First-principles data

Q: What does TPSS give for hexagonal YAlO3 (P63/mmc)?
A: The calculated VBM–CBM gap is 3.73 eV.

Q: What does MACE-MPA-0 (machine-learned potential) give for Ag4SrP2 (R-3m)?
A: The bulk modulus B0 is 65 GPa.

Q: What does MACE-MPA-0 (machine-learned potential) give for VZn3 (Pm-3m)?
A: The isotropic aggregate VP is 5.438 km s⁻¹, the shear sound speed (polycrystalline) is 2.999 km s⁻¹ and the Debye temperature ΘD from the average sound velocity is 412.4 K.

Task: estimate the r2SCAN result for orthorhombic PbBeF₄ (No. 62).
Answer: calculated minimum direct energy gap 5.771 eV

Task: estimate the PBE+D3(BJ) result for a 2D form of Ge₂CO₂ (in-plane strain: +3%, biaxial).
Answer: electron affinity χ 5.92 eV

Q: What does PBE give for TiSi2O6 (C2) (-3.6% uniaxial strain along [010])?
A: The a-axis length is 9.514 Å, the b-axis length is 4.876 Å, the unit-cell edge length c is 5.753 Å, the mass density is 2.490 g/cm^3, the mean nearest-neighbor separation is 1.653 Å and the shortest center-to-vertex distance in the Si coordination polyhedron is 1.631 Å.

Task: estimate the PBE result for trigonal Zr₂RuN₃ (No. 164).
Answer: cell volume per atom 11.2 A^3/atom

Task: estimate the revPBE+D3(BJ) result for Li3Hg (Fm-3m).
Answer: DOS within ~0.2 eV of EF 0.409 states/eV per atom and mean Fermi speed 8.016 10⁵ m/s

When unstrained SnS2 (CdI2 type, P-3m1) is measured, the band gap is 2.21 eV (indirect, optical absorption).
Q: What does GW (G0W0@PBE) give for 2H-tin(IV) sulfide (shear strain of +3% between the [112̄0] and [11̄00] directions)?
A: The calculated VBM–CBM gap is 1.93 eV.

Task: estimate the PBE result for cubic MnRu₂Nb (No. 225).
Answer: DOS within ~0.2 eV of EF 0.743 states/eV per atom, mean Fermi speed 3.407 10⁵ m/s, spin polarisation near the Fermi level 67.48 %, maximum local spin moment 3.470 Bohr magnetons, Drude ħω_p (rms average over x, y and z) 4.424 eV and ρ × λ (directional average) 10.76 10⁻¹⁶ Ω m²

Q: What does PBE give for Pb6S3Se2Te (P4/mmm)?
A: The ΔEf is -0.51 eV atom⁻¹.

Q: What does r2SCAN give for rhombohedral Hg₂SeTe (No. 160)?
A: The lowest ω_opt(Γ) (< 0 if imaginary) is 17.53 cm-1.

As measured, unstrained MnLi2O3 (C2/m) has a band gap of 2.17 eV (powder, diffuse reflectance).
Q: What does HSE03 give for layered MnLi₂O₃ (No. 12) (+1.6% axial strain in the [010] direction)?
A: The calculated VBM–CBM gap is 3.81 eV.

Task: estimate the MACE-MPA-0 (machine-learned potential) result for monoclinic Ga₄ZnNi (No. 12) (under biaxial strain of -0.75% in the (001) plane).
Answer: cell volume per atom 16.8 A^3/atom

Experimentally, Sr4Bi3 (I-43d) has a volume of 36.81 Å³/atom (diffraction).
Task: estimate the PET-MAD-S 1.6 (machine-learned potential) result for Sr4Bi3 (I-43d).
Answer: cell volume per atom 37.3 A^3/atom

Task: estimate the PBE result for monoclinic AlGa₃P₃As (No. 8) (under biaxial strain of +1% in the (001) plane).
Answer: calculated VBM–CBM gap 1.21 eV

Task: estimate the PBE result for hexagonal ReTaS₂Se₂ (No. 187).
Answer: calculated VBM–CBM gap 0.00 eV

Q: What does PBEsol give for monoclinic Sn₂GeSi₃N₈ (No. 6) (under biaxial strain of +1.2% in the (001) plane)?
A: The E_strained − E_unstrained is 2.571 meV/atom and the ⟨σ∥⟩ (tension positive) is 2.880 GPa.

Q: What does MACE-MPA-0 (machine-learned potential) give for orthorhombic GeTiCSn (No. 25) (remark: doubtful: it relaxed to a cell whose proportions differ from the given one's by over 8%)?
A: The ΔEf is 0.25 eV atom⁻¹.

Q: What does PBEsol give for tetragonal Mg₂AsH (No. 123)?
A: The a-axis length is 4.218 Å, the unit-cell edge length c is 3.617 Å, the mass density is 3.214 g/cm^3 and the mean nearest-neighbor separation is 2.276 Å.

Task: estimate the PET-OMat-S (machine-learned potential) result for orthorhombic RhRu₂YSi₂ (No. 65).
Answer: bulk modulus B0 179 GPa

Q: What does PBE give for monoclinic Cu₂AgGe (No. 6) (-1.5% axial strain in the [010] direction)?
A: The DOS within ~0.2 eV of EF is 0.284 states/eV per atom and the uniaxial tensile stress (negative in compression) is -0.957 GPa.

Q: What does PBEsol give for rhombohedral Ge₉Sn (No. 160) (remark: doubtful)?
A: The DOS within ~0.2 eV of EF is 0.047 states/eV per atom.

Q: What does PBEsol give for tetragonal SnMg₂SiN₄ (No. 82) (external pressure of 8 GPa)?
A: The relative change in volume ΔV/V0 is -4.653 %.

Q: What does HSE06@PBE give for HfSn3O8 (P-4m2) (at 4 GPa)?
A: The calculated minimum direct energy gap is 2.850 eV.

Task: estimate the PBE0@PBE result for monoclinic HgPb₅STe₅ (No. 8).
Answer: calculated minimum direct energy gap 1.866 eV

Task: estimate the rev-vdW-DF2 result for tolbachite (cupric chloride) (shear strain of +3% between the [100] and [010] directions).
Answer: total magnetic moment per atom 0.00 μ_B/atom

Measurements on W (Im-3m) find a = 3.158 Å (bcc, 293 K) and a density of 19.3 g/cm³ (bcc, wire).
Q: What does LDA give for wolfram (W)?
A: The a-axis length is 3.143 Å, the mass density is 19.67 g/cm^3 and the mean nearest-neighbor separation is 2.722 Å.

Q: What does HSE06@PBE give for monoclinic ZnCdSeTe (No. 6)?
A: The calculated VBM–CBM gap is 0.92 eV.

Q: What does LDA give for ZrGe2SiO8 (C2/m)?
A: The a-axis length is 8.682 Å, the b-axis length is 5.910 Å, the unit-cell edge length c is 4.446 Å, the mass density is 5.719 g/cm^3, the mean nearest-neighbor separation is 1.832 Å and the conventional unit cell angle β is 92.03 degrees.

Q: What does PET-OMat-S (machine-learned potential) give for rhombohedral Ga₄InP₅ (No. 160)?
A: The lowest ω_opt(Γ) (< 0 if imaginary) is 46.85 cm-1.

Task: estimate the HSEsol result for trigonal Cd₆SSe₅ (No. 156).
Answer: calculated VBM–CBM gap 1.52 eV